DFT results

crystal & space group & system & functional & remark & result & experimental value \\
\hline
GdRu2Si2 & I4/mmm & - & r²SCAN & - & calculated band gap E$_{g}$ 0.00 eV & - \\
Pb2CuH6 & I4/mmm & - & PET-OMAD-S (machine-learned potential) & doubtful: it relaxed to a cell whose proportions differ from the given one's by over 8% & min. optical phonon freq. at Γ (imag. as negative) -124.8 cm^-1 & - \\
rock-salt PbSe & Fm-3m & +0.8% biaxial strain in the (001) plane & PET-OMat-S (machine-learned potential) & - & energy difference ΔE with respect to the unstrained lattice 1.335 meV per atom; mean in-plane stress σ$_{∥}$ (positive = tensile) 0.879 GPa & - \\
HfZrN2 & P-6m2 & -1.6% biaxial strain in the (0001) plane & PBE & doubtful & avg. Fermi velocity v$_{F}$ 4.978 10⁵ m/s & - \\
In2GaAlSe6 & P-6m2 & - & rSCAN & doubtful: it includes the strain energy of another functional's geometry & ΔE$_{f}$ -0.61 eV atom⁻¹ & - \\
rhombohedral ordered AlP$_{0.5}$As$_{0.5}$ & R3m, rhombohedral & ε$_{biax}$ = +3.6% in the (0001) plane, all other strains zero & PBE0 & - & calculated band gap E$_{g}$ 2.83 eV & - \\
trigonal BaSr$_{2}$MgGe$_{2}$O$_{8}$ & P$\bar{3}$m1, trigonal & same cell size and shape as BaSr$_{2}$MgSi$_{2}$O$_{8}$ & HSE06@PBE & - & calculated band gap E$_{g}$ 5.77 eV & - \\
LuGa3O6 & Cm & - & RPBE & - & conduction-band effective mass 0.27 m0 & - \\
Sr2ZnBi2 & Ibam & +2.4% uniaxial strain along [001], other dimensions held & PBE+D3 & doubtful & density of states within about 0.2 eV of the Fermi energy 0.100 states/eV per atom & - \\
Na2Si2O5 & I41/a & - & PBEsol & - & conduction-band effective mass 0.52 m0 & - \\
orthorhombic NdOBr & Cmme, orthorhombic & uniaxial strain ε = -0.75% along [100] & PBE0 & - & largest single-site spin moment (m$_{max}$) 2.836 μ_B & - \\
trigonal kalsilite (KAlSiO$_{4}$) & - & - & PBEsol & doubtful & hole effective mass (harmonic mean over directions) 1.883 m0 & - \\
cubic Sr$_{2}$VReO$_{6}$ & Fm$\bar{3}$m, cubic & - & PBEsol & - & K$_{0}$ 196 GPa & - \\
Hf2ZrRuN4 & Pmmm, orthorhombic & using the Hf2TiRuN4 cell parameters & PBE & - & calculated band gap E$_{g}$ 0.00 eV & - \\
SrCaO2 & R-3m & - & PBEsol & - & hole effective mass (harmonic mean over directions) 0.820 m0 & - \\
trigonal ordered Cd$_{0.5}$Zn$_{0.5}$Se & P3m1, trigonal & under 6 GPa pressure & r2SCAN+SOC & - & calculated band gap E$_{g}$ 1.32 eV & Cd0.5Zn0.5Se (alloy, F-43m) at ambient pressure: band gap = 2.1 eV (experimental value quoted from Adachi's 2009 compilation) \\
CoFe & Amm2 & -1.2% biaxial strain in the (100) plane & PBEsol & - & density of states within about 0.2 eV of the Fermi energy 0.941 states/eV per atom; spin polarization P close to the Fermi level -58.73 %; largest single-site spin moment (m$_{max}$) 2.579 μ_B; mean in-plane stress σ$_{∥}$ (positive = tensile) -5.346 GPa & unstrained CoFe (Pm-3m): ordered moment = 2.8 μB (for Fe, ordered alloy, approximate, neutron diffraction and magnetization) \\
rhombohedral BaB$_{2}$SnO$_{6}$ & R$\bar{3}$, rhombohedral & same cell size and shape as SrB$_{2}$SnO$_{6}$ & PW91 & - & calculated smallest valence-to-conduction band gap at the same k-point 4.380 eV & - \\
tetragonal Mg$_{7}$V & I4/mmm, tetragonal & - & LAK & doubtful: it includes the strain energy of another functional's geometry & ΔE$_{f}$ 0.08 eV atom⁻¹ & - \\
monoclinic AgGaTe$_{2}$ & C2/m, monoclinic & - & r²SCAN & - & ΔE$_{f}$ -0.16 eV atom⁻¹ & AgGaTe2 (I-42d): formation enthalpy = -119.6 kJ/mol (298 K, EMF) \\
In2TeS & Cm & - & PBE & - & conduction-band effective mass 0.31 m0 & - \\
rhombohedral YScB$_{2}$O$_{6}$ & R$\bar{3}$, rhombohedral & biaxial ε$_{∥}$ = +3%, (0001) plane & LDA & - & volume per atom 10.8 A^3/atom & - \\
Ga2SeS & P63mc & -1.5% biaxial strain in the (0001) plane, other dimensions held & PBE+D3(BJ) & - & calculated band gap E$_{g}$ 1.33 eV & - \\
rhombohedral ordered Sc$_{0.5}$Al$_{0.5}$N & R$\bar{3}$m, rhombohedral & - & GW (G0W0 from PBEsol) & - & calculated band gap E$_{g}$ 1.97 eV & - \\